With hybrid DFT (HSE06), we obtain for Ga-site Te in chalcopyrite GaCuSe2 in I-42d, tetragonal (1 in 8) a computed widest gap near the Fermi level of 0.674 eV and a computed gap between filled and empty levels of 0.000 eV. When undoped GaCuSe2 (chalcopyrite, I-42d) is measured, the band gap is 1.68 eV (300 K).

With revTPSS, we obtain for the (11-20) surface of Pb2SnSTe2 in P-3m1 (8.8 Å film) an electron affinity of 3.60 eV.

Calculations on the (010) surface of PtLa2MgO6 in P21/c, monoclinic (8.5 Å film) with hybrid DFT (HSE06) yield a computed band gap of 1.94 eV.

Calculations on the (100) surface of PtIrYSi2 in P4/nmm, tetragonal (10.2 Å film) with DFT-PBEsol yield a work function of 4.45 eV.

Calculations on Si substituting for Te in Cu2ZnGeTe4 in I-42m (1 in 16) with r²SCAN+rVV10 yield a substitution energy of 1.78 eV.

Calculations on a neutral C monovacancy in Sc6Mg2CO in Fm-3m, cubic (40-atom cell) with hybrid DFT (HSE06) (remark: doubtful: the average over energy may be far from the value at the Fermi level itself, and can even change the other way) yield a density of states within about 0.4 eV of the Fermi level of 0.491 states/eV per atom.

With hybrid DFT (HSE06), we obtain for the (110) surface of Ni5Pt2Mn3 in Pmmm, orthorhombic (8.4 Å film) a net magnetic moment of 1.73 μB per atom.

With hybrid DFT (HSE06), we obtain for the (10-11) surface of W3V2Ti2 in R-3m, rhombohedral (7.5 Å film) a density of states within about 0.2 eV of the Fermi level of 0.407 states/eV per atom, a spin polarisation near the Fermi level of 12.40 % and a largest spin moment on one atom of 2.294 μB.

Calculations on Hf5RuRh4 in P4/mmm with DFT-PBEsol yield a lowest optical phonon at the zone centre (negative if imaginary) of 43.75 cm⁻¹.

With r²SCAN+rVV10, we obtain for Se-site P in PbB2Se4 in I422, tetragonal (1 in 16) a net spin moment of the cell of 1 μB and a largest spin moment on one atom of 0.234 μB.

With DFT-PBEsol, we obtain for La substituting for Ba in BaAg2Sb2 in Cmme (1 in 6) a density of states within about 0.4 eV of the Fermi level of 0.267 states/eV per atom.

With DFT (r2SCAN), we obtain for a (010) surface slab of Cu3GeO4 (about 11 Å thick (on the ordered crystal's own axes), with S for the outermost O) a density of states within about 0.2 eV of the Fermi level of 0.281 states/eV per atom, a spin polarisation near the Fermi level of -41.52 % and a largest spin moment on one atom of 0.326 μB.

With DFT-PBEsol, we obtain for a neutral Ba monovacancy in Au2MgCaBa in I-4m2, tetragonal (25-atom cell, from the pure elements) a formation energy of 2.48 eV.

With optPBE-vdW, we obtain for a neutral Cu-on-Ag antisite (site 4 of 4) in CuAg8 in P-3m1, trigonal (36-atom cell) a density of states within about 0.4 eV of the Fermi level of 0.266 states/eV per atom.

Calculations on a neutral La monovacancy in BiAgLa2 in P4/mmm, tetragonal (32-atom cell, from the pure elements) with r²SCAN+SOC (remark: doubtful: it includes the strain energy of another functional's geometry) yield a formation energy of 1.39 eV.

Calculations on Bi-site Li in eulytine (Bi4Si3O12) (1 in 8) with HISS (remark: doubtful) yield a computed widest gap near the Fermi level of 2.942 eV. In the lab, undoped Bi4Si3O12 (I-43d) shows an optical gap of 4.35 eV (single crystal, transmission cut-off wavelength).

Calculations on a neutral Sr-on-Ba antisite in Au6SrBa2 in P-31m, trigonal (27-atom cell) with r²SCAN+D4 (remark: doubtful: the average over energy may be far from the value at the Fermi level itself, and can even change the other way) yield a density of states within about 0.4 eV of the Fermi level of 0.318 states/eV per atom.

With DFT (r2SCAN), we obtain for Sn2VBaF8 in P-1, triclinic a mean electron effective mass of 0.72 electron masses.

Calculations on a neutral O interstitial defect in AlB4N5 in I-4, tetragonal (30-atom cell) with hybrid DFT (HSE06) yield a largest shift of a host atom of 0.541 Å.

Calculations on Ga-site Sn (site 4 of 4) in Al2Ga4BP7 in R3m, rhombohedral (1 in 16) with r²SCAN+rVV10 (remark: doubtful: it includes the strain energy of another functional's geometry) yield a substitution energy of 1.77 eV.

Calculations on the (001) surface of ordered PbSe0.75Te0.25 in P21/m, monoclinic (10.1 Å film) with vdW-DF3-opt2 yield an ionization potential of 4.97 eV.

Calculations on Ca-site Hf (7-fold site) in CaGe2 in P-3m1, trigonal (1 in 12) with GAM (remark: doubtful: it includes the strain energy of another functional's geometry) yield a substitution energy of 2.07 eV.

Calculations on the (10-10) surface of CoO in P63mc, hexagonal (14.9 Å film) with DFT-PBEsol (remark: not the ground state; doubtful) yield a net magnetic moment of 0.71 μB per atom.

Calculations on a neutral F monovacancy (6-fold site) in ZrKCs2OF5 in I4mm, tetragonal (30-atom cell) with hybrid DFT (HSE06) (remark: doubtful) yield a net spin moment of the cell of 0.500 μB and a largest spin moment on one atom of 0.030 μB.